First-principles data

- tetragonal TiCoAgCu (P4mm, #99), at 4 GPa: PET-OMat-S (machine-learned potential) atomic volume 13.8 Å3/atom
- orthorhombic MoC (Cmcm, #63), at 4 GPa: LDA atomic volume 10.3 Å3/atom
- Hg5S4Se (Imm2): PBEsol atomic volume 26.0 Å3/atom
- cubic ZrSeTe (F-43m, #216): LDA atomic volume 26.9 Å3/atom
- cubic ScIn3 (Fm-3m, #225): r2SCAN atomic volume 24.3 Å3/atom [measured: ScIn3 (Pm-3m): volume 22.18 Å³/atom (diffraction)]
- orthorhombic TiAuAl (Cmcm, #63): PET-OMat-S (machine-learned potential) atomic volume 16.5 Å3/atom
- orthorhombic HfMo3CN3 (Amm2, #38): r2SCAN atomic volume 10.8 Å3/atom
- trigonal LiPd2Cu9 (P-3m1, #164): HSE06 atomic volume 12.7 Å3/atom
- orthorhombic ordered ZrNbSn0.5Ge0.5 (Cmcm, #63): r2SCAN atomic volume 20.0 Å3/atom
- cubic PdRhIn2 (Fm-3m, #225): r2SCAN atomic volume 17.0 Å3/atom
- tetragonal Si5C3Ge2 (I-4m2, #119): r2SCAN atomic volume 13.9 Å3/atom
- orthorhombic Sc2InN3 (Immm, #71), at 15 GPa: PBEsol atomic volume 10.9 Å3/atom